bond-order (force field) run on zinc-blende GaAs in F-43m, (110) surface, 18.3 Å film finished: E_surf = 1.09 J m⁻²; vs lab value: surface energy 0.73 J/m² (single crystal, (110) face, indentation bend fracture)
PET-OMat-S (machine-learned potential) run on Mn2ZnAl in P4/mmm finished: atomic volume = 13.4 Å^3/atom
PBE+D3(BJ) run on HfZrVTe6 in Cm, sheet, 2 layers finished: mean NN distance = 2.798 angstrom, thickness between the outermost atoms = 10.32 angstrom, average spacing between neighboring layers = 6.595 angstrom
HSE03 run on platinum disulphide in P-3m1, sheet, 4 layers finished: theoretical band gap Eg = 0.76 eV; vs lab value: PtS2 (1T layered, P-3m1): band gap 1.03 eV (few layers, film, 3.8 nm, 77 K, STS)
r²SCAN+rVV10 run on TiGeO4 (100) in Cmmm, 12.8 Å film finished: electron affinity χ = 5.95 eV
DFT (PBEsol) run on cristobalite-type germanium oxide (001) in P4_12_12, 18.0 Å film finished: electron affinity χ = 5.98 eV
DFT (PBEsol) run on B27 iron monoboride (010), 8.8 Å film finished: net magnetization = 0.61 μB per atom
DFT (r2SCAN) run on titanium(II) oxide in Pm-3m finished: mean density of states in a window of roughly ±0.4 eV centred on EF = 0.672 states/eV per atom
DFT (PBEsol) run on hexagonal lanthanum trichloride (0001) in P6_3/m, 8.8 Å film (remark: doubtful: it includes the strain energy of another functional's geometry) finished: E_surf = 0.36 J m⁻²
DFT (LDA) run on Fe2PCl in P4mm, sheet, 1 layer finished: mean density of states in a window of roughly ±0.2 eV centred on EF = 0.602 states/eV per atom, spin polarisation near the Fermi level = 10.43 %, largest single-site spin moment (m_max) = 2.453 Bohr magnetons
mBJ run on CdZnO2 in P3m1, under -2.4% of biaxial strain in the (0001) plane (on the ordered crystal's own axes) finished: theoretical largest spacing between adjacent energy levels near the Fermi level = 1.652 eV, theoretical HOMO-LUMO gap = 1.652 eV
WC run on AgCd in Pm-3m, neutral Ag vacancy, 32-atom cell finished: mean density of states in a window of roughly ±0.4 eV centred on EF = 0.290 states/eV per atom
PET-OMAD-S (machine-learned potential) run on Al2InGaTe4 in I222 finished: ω_max(Γ) of the simulation cell = 299.5 1/cm
DFT (PBEsol) run on stishovite (silicon(IV) oxide), (001) surface, 6.7 Å film finished: electron affinity χ = 4.89 eV; vs lab value: SiO2 (phase not stated): electron affinity 0.9 eV
DFT (PBE) run on PbTi3 in P6_3/mmc (remark: doubtful: it includes the strain energy of another functional's geometry) finished: formation energy per atom = -0.03 eV atom⁻¹
RPBE run on ZnSb2O4 in P42/mbc, Sn substituting for Sb, 1 in 8 (remark: doubtful) finished: total spin moment ms of the cell = 1 Bohr magnetons